| compound | space group | method | result | experiment |
|---|---|---|---|---|
| CaMn3Pt4O12 | #204 | DFT-r2SCAN | atomic volume 11 Å3/atom | - |
| TaWNi3Ir3 | #187 | DFT-r2SCAN | maximum local magnetic moment 0.20 μ_B; magnetisation μ_0M 0.09 T; magnitude of the spin polarisation P at the Fermi energy 9 %; energy gain of the FM state over the most stable alternative spin configuration 1 meV per magnetic atom | - |
| MoPt2-type WPt2 | - | DFT-r2SCAN | net spin moment 0.0 μB per atom | - |
| Cs3Sr2Cl7 | #139 | DD-r2SCANH with spin-orbit coupling | calculated band gap E_g 8.4 eV | - |
| TiV3Al2C2 | #156 | DFT-r2SCAN | atomic volume 12 Å3/atom | - |
| NdMnSi | #129 | DFT-r2SCAN | atomic volume 21 Å3/atom | - |
| CaGeB3 | #12 | DFT-PBE | heat of formation -0.4 eV per atom | - |
| Mg5ZnAs4 | P3m1 | r2SCAN+rVV10 | theoretical density 3.96 g/cm³; E_coh 2.98 eV per atom | - |
| Lu4BiO4Br | #74 | DFT-r2SCAN | electronic dielectric permittivity ε_el (r2SCAN meta-GGA) 7.15 | - |
| Y2CdO4 | #227 | DFT-PBE | atomic volume 16 Å3/atom | - |
| NaAgF3 | #15 | DFT-r2SCAN | atomic volume 14 Å3/atom | - |
| Tl3TaS4 | #215 | HSEsol | calculated band gap E_g 4.1 eV | Tl3TaS4 (I-43m): band gap 2.7 eV (optical absorption edge) |
| ordered Cs0.5Rb0.5Br | #166 | G0W0@r2SCAN (with r2SCAN's spin-orbit coupling added) | calculated lowest direct G₀W₀ quasiparticle gap including SOC 7.14 eV; lowest direct bandgap relative to the fundamental bandgap (one-shot GW with spin-orbit interaction) 0.00 eV | - |
| LiBa2AgBi2 | #187 | DFT-HSE06 | net spin moment 0.0 μB per atom | - |
| Mg2CdSb2 | #115 | DFT-r2SCAN | net spin moment 0.0 μB per atom | - |
| BeZrTe | #166 | rev-vdW-DF2 | heat of formation -0.4 eV per atom | - |